Calculated properties

* wurtzite InSb (P63mc): r²SCAN+rVV10 E_form -0.19 eV per atom; vs expt.: InSb (ZnS type, F-43m): formation enthalpy = -30.7 kJ/mol, or -0.159 eV/atom (298 K)
* CaMg4Au2 (P4_2/mnm), (2 2 1) facet: r2SCAN meta-GGA E_surf 0.83 J m⁻²
* Zr2Pd (I4/mcm), (3 2 1) facet: r²SCAN+rVV10 work function φ 3.88 eV
* Ni4Au2Si7 (C2/m), (1 0 0) facet, spin polarization neglected: r2SCAN meta-GGA E_surf 1.46 J m⁻²
* HfTi2Mn (F-43m): r2SCAN meta-GGA mean atomic volume 17.8 Å^3/atom
* Ag2InGaTe2Se2 (C2): r²SCAN+rVV10 density ρ 5.85 g/cc, energy relative to the most stable decomposition products 23 meV atom⁻¹, E_coh 3.18 eV per atom
* Ag2CdS2 (P2_1/c), (0 1 0) facet: r²SCAN+rVV10 ionization potential (IP) 6.02 eV
* Ba2ZnSe3 (Pnma): HSE06 hybrid DFT computed Eg^dir 2.62 eV
* Sc8ZrTi9B36 (R-3m), (0001) facet: r2SCAN meta-GGA E_surf 3.55 J m⁻²
* VCo2Ni (P4/mmm): r2SCAN meta-GGA K0 206 GPa
* TiVP (Pnma): r2SCAN meta-GGA E_form -1.18 eV per atom
* MoTe6O6F30 (P-1): r²SCAN+D4 net magnetic moment μ 0.00 μB/atom
* Mg3In2Ge3 (Pnma), (1 0 0) facet: r2SCAN meta-GGA E_surf 0.56 J m⁻²
* Sm2O2Se (P-3m1): HSE06 hybrid DFT (remark: 4f levels left out) computed Eg^dir 3.56 eV, computed energy gap including spin-orbit interaction 2.97 eV
* Hg4CdS5 (P3m1): HSE06+D3 net magnetic moment μ 0.00 μB/atom
* Ba2WO5 (Pnma): HSE06 hybrid DFT computed Eg^dir 4.42 eV, computed energy gap including spin-orbit interaction 4.33 eV, density ρ 7.28 g/cc, energy relative to the most stable decomposition products -21 meV atom⁻¹; vs expt.: band gap = 3.9 eV (powder, UV-vis diffuse reflectance)